{"formula": "CsKOsO4", "sg": "I-4", "xc": "r2SCAN meta-GGA", "volume [Å³/atom]": 26}
{"formula": "SiSSe", "sg": "Ima2, No. 46", "case": "biaxially strained by +2% in the (010) plane", "xc": "HSE06+D3", "lowest optical phonon at the zone centre (negative if imaginary) [cm⁻¹]": 47.05}
{"formula": "AuCs3C4N4", "sg": "R3c, No. 161", "xc": "HSE06 hybrid DFT", "mean electron mass [m_e]": 1.24}
{"formula": "Al2CuSe3Br", "sg": "Cm, No. 8", "case": "keeping the CuAl2Se3I lattice", "xc": "HSE06 hybrid DFT", "theoretical band gap [eV]": 2.3}
{"formula": "Ba2MgZnGe2", "sg": "P-4m2", "xc": "r2SCAN+SOC", "remark": "doubtful: it includes the strain energy of another functional's geometry", "energy of mixing from BaMgGe and BaZnGe in the P4/nmm structure [meV/atom]": 7.563}
{"formula": "PtAu7", "sg": "Fm-3m, No. 225", "xc": "r2SCAN meta-GGA", "density of states within about 0.2 eV of the Fermi level [states/eV per atom]": 0.285}
{"formula": "MgLaScZrO", "sg": "Pmmm", "xc": "MACE-MPA-0 (machine-learned potential)", "highest zone-centre vibration of the computed cell [cm⁻¹]": 396.9}
{"formula": "PdPtTe3S", "sg": "Cm, No. 8", "xc": "r2SCAN+D3(BJ)", "lattice constant a [Å]": 6.839, "lattice constant b [Å]": 3.945, "lattice constant c [Å]": 10.02, "density [g/cm³]": 8.805, "mean distance to the nearest neighbour [Å]": 2.628, "mean distance from S to its 3 nearest neighbours [Å]": 2.540}
{"formula": "AuNi", "sg": "P4/nmm, No. 129", "case": "under an applied pressure of 2 GPa", "xc": "r2SCAN+rVV10", "volume [Å³/atom]": 14}
{"formula": "Cu2SiSe3", "sg": "Cmc21, No. 36", "xc": "r2SCAN meta-GGA", "hole mass (harmonic mean over directions) [m_e]": 0.660}
{"formula": "ScRbF2Br2", "sg": "P4/mmm, No. 123", "xc": "DFT-LDA", "volume [Å³/atom]": 24}
{"formula": "TiReSeTe3", "sg": "P3m1", "xc": "DFT (PBEsol)", "density of states within about 0.2 eV of the Fermi level [states/eV per atom]": 0.613}
{"formula": "Sn2RbCsO3", "sg": "R-3m, No. 166", "case": "under an applied pressure of 6 GPa", "xc": "DFT (PBEsol)", "theoretical smallest direct gap [eV]": 0.390}
{"formula": "hawleyite (CdS)", "case": "+0.75% [111] uniaxial strain", "xc": "r2SCAN meta-GGA", "volume [Å³/atom]": 26, "observed": "unstrained CdS (F-43m): volume 24.81 Å³/atom (diffraction)"}
{"formula": "Al5C3N", "sg": "P63mc", "case": "-2% biaxial strain in the (0001) plane", "xc": "DFT (PBEsol)", "lowest optical phonon at the zone centre (negative if imaginary) [cm⁻¹]": 79.15, "mean electronic relative permittivity": 7.146, "long-wavelength refractive index (mean over directions)": 2.673}
{"formula": "Ba2IrNiO6", "sg": "Fm-3m", "xc": "r2SCAN meta-GGA", "theoretical band gap [eV]": 0.7}
{"formula": "In3CoNi2", "sg": "Cmmm, No. 65", "xc": "MACE-MPA-0 (machine-learned potential)", "volume [Å³/atom]": 18}
{"formula": "MgCd4Se2Te3", "sg": "Imm2, No. 44", "xc": "DFT (PBEsol)", "elastic Debye temperature [K]": 170.4, "hole mass (harmonic mean over directions) [m_e]": 0.212}
{"formula": "Ag2MgSiS4", "sg": "I-42m, No. 121", "xc": "DFT (PBEsol)", "remark": "without LO-TO splitting", "top optical phonon [cm-1]": 496}
{"formula": "TaTi2W3C3", "sg": "P3m1", "xc": "PET-OMat-S (machine-learned potential)", "remark": "without LO-TO splitting", "top optical phonon [cm-1]": 655}
{"formula": "Mo3Cu2Al3", "sg": "P3m1", "xc": "PET-OMat-S (machine-learned potential)", "lowest optical phonon at the zone centre (negative if imaginary) [cm⁻¹]": 93.37}
{"formula": "orthorhombic Mo2ZrO8", "case": "uniaxial [001] strain of +2%, laterally clamped", "xc": "DD-RSH-CAM", "theoretical smallest direct gap [eV]": 6.625}
{"formula": "Ga3PBi2", "sg": "P3m1, No. 156", "xc": "GAM", "volume [Å³/atom]": 31}
{"formula": "Cd4S2SeTe", "sg": "I-42m, No. 121", "xc": "Stillinger-Weber (force field)", "volume [Å³/atom]": 28}
{"formula": "BaCuAs2", "sg": "R-3m", "xc": "r2SCAN+SOC", "volume [Å³/atom]": 24}
{"formula": "Zn2C3", "sg": "C2/m, No. 12", "xc": "DFT (PBEsol)", "remark": "without LO-TO splitting", "top optical phonon [cm-1]": 1745}
{"formula": "KTaO3", "sg": "Pm-3m", "case": "+1.2% uniaxial strain along [001]", "xc": "r2SCAN meta-GGA", "mean electronic relative permittivity": 4.925, "long-wavelength refractive index (mean over directions)": 2.219, "birefringence (extraordinary less ordinary index)": 0.008, "observed": "unstrained KTaO3 (Pm-3m): electronic permittivity 4.3 (single crystal, infrared reflectivity); unstrained KTaO3 (cubic perovskite, Pm-3m): refractive index 2.24 (single crystal, paraelectric phase)"}
{"formula": "Cu5Rh", "sg": "Cmmm, No. 65", "case": "+5.4% shear deformation between [100] and [001]", "xc": "r2SCAN meta-GGA", "remark": "without LO-TO splitting", "top optical phonon [cm-1]": 270}
{"formula": "Al2ZnTi3", "sg": "Cmmm, No. 65", "xc": "TM", "volume [Å³/atom]": 16}
{"formula": "PdFe2Nb2Ti", "sg": "I4mm, No. 107", "xc": "HSEsol", "density of states within about 0.4 eV of the Fermi level [states/eV per atom]": 0.481}
{"formula": "SnCdPbS3", "sg": "P3m1, No. 156", "xc": "r2SCAN meta-GGA", "energy of formation [eV/atom]": -0.6}
{"formula": "tetragonal PtS", "case": "-2.4% biaxial strain parallel to (110), zero out-of-plane strain", "xc": "HSE06 hybrid DFT", "lowest optical phonon at the zone centre (negative if imaginary) [cm⁻¹]": 115.2}